ferroelectric Bi₂O₉SrTa₂ / HSE06 / calculated least direct gap 3.78 eV; vs expt.: band gap 3.94 eV (photoconductivity)
CuLi₂PS₄ (space group I-4) / HSE06 / calculated least direct gap 3.34 eV
CuAlO₂ (copper aluminum oxide) (space group I-42d) / HSE06 / calculated least direct gap 1.64 eV / density 4.61 g/cm³ / energy above competing phases 155 meV/atom; vs expt.: CuAlO2 (delafossite, R-3m): density 5.06 g/cm³
Ba₂GeSe₄ (space group Pnma) / HSE06 / calculated least direct gap 2.23 eV
Ag₂SiTe₄Zn (space group I-42m) / HSE06+D3 / calculated least direct gap 1.10 eV / calculated band gap with spin-orbit coupling 0.86 eV / density 5.97 g/cm³ / energy above competing phases 37 meV/atom
Sr2HfO4 (space group Pbam) / HSE06 / calculated least direct gap 5.03 eV / calculated band gap with spin-orbit coupling 5.02 eV / density 6.68 g/cm³ / energy above competing phases 39 meV/atom
ordered Mg₀.₇₅Zn₀.₂₅S (space group P-43m) / r2SCAN+rVV10 / calculated least direct gap 3.56 eV
BiZrO4 (space group P-1) / HSE06 / calculated least direct gap 2.10 eV / calculated band gap with spin-orbit coupling 2.09 eV
Ba3(AsO4)2 (space group R-3m) / HSE06 / calculated least direct gap 6.57 eV
Ruddlesden–Popper Ba₃O₇Sn₂ / HSE06 / calculated least direct gap 3.97 eV / calculated band gap with spin-orbit coupling 3.64 eV
tetragonal CsPb2Cl5 (space group I4/mcm) / HSE06 / calculated least direct gap 4.95 eV / calculated band gap with spin-orbit coupling 4.04 eV; vs expt.: optical gap 4.46 eV (powder, diffuse reflectance onset)
In₂AlP₃ (indium aluminum phosphide) (space group Imm2) / HSE06 / calculated least direct gap 2.15 eV / calculated band gap with spin-orbit coupling 2.13 eV / density 4.07 g/cm³ / energy above competing phases 8 meV/atom